DFT results

At the r2SCAN meta-GGA level, hexagonal Co3Ta7 (#191) shows a formation energy per atom of -0.02 eV per atom.
According to PBEsol+DMFT at 600 K with a fixed double counting, paramagnetic, monoclinic Co3Li2O6 (#12) (double counting: fixed, kelvin: 600) has a PM-state E_gap (DMFT) of 0.0 eV, a m*/m_band (DMFT) of 1.5, a γ per formula unit (DMFT) of 35.0 mJ/(mol K²), a maximum persistent local magnetic moment along one axis in the paramagnetic state (DMFT) of 0.3 μ_B and a largest DMFT instantaneous on-site magnetic moment (z component) of 1.24 μ_B.
According to r2SCAN+rVV10, orthorhombic AlNaTe2 (#33) has a ρ of 4.02 g/cm3, an energy above the convex hull of competing phases of 18 meV per atom and a cohesive energy per atom of 3.26 eV per atom.
At the r2SCAN+U level, cubic MoAg2NaF6 (#225) shows an average volume per atom of 14.4 Å³ per atom.
At the HSE06 hybrid DFT level, monoclinic ordered PdSe1.5S0.5 (#4) shows a calculated smallest direct band-gap energy Eg,dir of 1.40 eV.
According to r2SCAN+U, tetragonal MoTl2Br4 (#123) has an average volume per atom of 35.9 Å³ per atom.
At the r2SCAN meta-GGA level, tetragonal GdLiSiS4 (#82) shows a magnetic moment of 0.00 μ_B/atom.
According to r2SCAN meta-GGA, LaCeNi2P2 (P-3m1) has a largest local moment of 0.69 μ_B, a magnetization of 0.10 T, an absolute spin polarisation at the Fermi level of 41 % and a ferromagnetic stabilization energy relative to the lowest competing magnetic order of 1 meV per magnetic atom.
At the r2SCAN+rVV10 level, trigonal La2TeI2 (#164) shows an average volume per atom of 38.7 Å³ per atom.
At the PBEsol, harmonic level, Na3VO4 (Pmn21) shows a softest optical mode frequency at q = 0 in GGA-PBEsol (negative if unstable) of 88 cm⁻¹, a highest Γ-point phonon frequency without LO-TO splitting (PBEsol) of 832 cm⁻¹, a minimum phonon wavenumber over wave vectors that double the unit cell (DFT-PBEsol, negative when imaginary) of 44 cm⁻¹, a most negative phonon frequency (PBEsol, 0 if no imaginary modes) of 0 cm⁻¹, an upper edge of the PBEsol phonon spectrum of 887 cm⁻¹ and an average phonon frequency (PBEsol) of 330 cm⁻¹.
According to r2SCAN meta-GGA, rhombohedral BeLiF3 (#167) has an average volume per atom of 9.3 Å³ per atom.
At the r2SCAN meta-GGA level, orthorhombic Mn2TiSi6 (#21) (no spin) shows an average volume per atom of 12.0 Å³ per atom.
According to r2SCAN meta-GGA, tetragonal Ir2Co3Fe11 (#123) has a ρ of 10.12 g/cm3, an energy above the convex hull of competing phases of 15 meV per atom, a cohesive energy per atom of 5.14 eV per atom and a density of states at the Fermi level of 0.40 per eV per atom.
According to r2SCAN meta-GGA, cubic K3SbS4 (#217) has an average volume per atom of 29.1 Å³ per atom. When K3SbS4 (Cmc21) is measured, the volume is 29.12 Å³/atom (diffraction).
At the HSE06 hybrid DFT level, trigonal TiSi3O8 (#154) shows a calculated Eg of 6.32 eV.
According to r2SCAN+rVV10, orthorhombic PdNa2Sb2 (#63) has a magnetic moment of 0.00 μ_B/atom.